Computed values

* CoNi4Si10 (R-3m), at a pressure of 6 GPa: PBE cell volume per atom 12.9 Å³/atom
* VSi (Cmmm): r2SCAN cell volume per atom 12.7 Å³/atom
* fluorite-type AuAl2, at a pressure of 1.5 GPa: PBEsol cell volume per atom 17.8 Å³/atom [experiment: AuAl2 (Fm-3m) at ambient pressure: volume 18.00 Å³/atom (diffraction)]
* MgCdZn3O5 (R3m): MACE-MPA-0+D3(BJ) (machine-learned potential) cell volume per atom 12.9 Å³/atom
* Fe3PdNi2 (C2/m), biaxial ε_∥ = +1%, (001) plane: EAM (force field) cell volume per atom 12.2 Å³/atom
* Cd2Mn3O8 (C2/m): LDA cell volume per atom 10.7 Å³/atom [experiment: volume 11.22 Å³/atom (diffraction)]
* CdPbSTe (R3m): LDA cell volume per atom 25.7 Å³/atom
* K5ClBr4 (I4/mmm): PBEsol+D3 cell volume per atom 34.2 Å³/atom
* B2 NiAl (Pm-3m), biaxial ε_∥ = -2%, (110) plane: PET-MAD-S 1.6 (machine-learned potential) cell volume per atom 11.4 Å³/atom [experiment: unstrained NiAl (Pm-3m): volume 11.96 Å³/atom (diffraction)]
* TiCu (P-6m2): SevenNet-l3i5 (machine-learned potential) cell volume per atom 14.9 Å³/atom [experiment: TiCu (P4/mmm): volume 14.08 Å³/atom (diffraction)]
* rock-salt ZnTe (Fm-3m): r2SCAN cell volume per atom 23.5 Å³/atom [experiment: ZnTe (F-43m): volume 28.22 Å³/atom (diffraction)]
* Hf6FeGa2 (P-62m): PET-OMat-S (machine-learned potential) cell volume per atom 19.3 Å³/atom
* CdHgSe2 (P-4m2): SevenNet-l3i5+D3(BJ) (machine-learned potential) cell volume per atom 29.2 Å³/atom
* brannerite-type MnV2O6 (C2/m), -2% biaxial strain in the (010) plane: PBEsol cell volume per atom 10.5 Å³/atom [experiment: unstrained MnV2O6 (C2/m): volume 11.39 Å³/atom (diffraction)]
* Ge4Si3C (Cm), biaxial ε_∥ = -1.2%, (001) plane: PBEsol cell volume per atom 18.4 Å³/atom
* Sn7Si9 (R3m): GFN1-xTB (tight binding) cell volume per atom 26.5 Å³/atom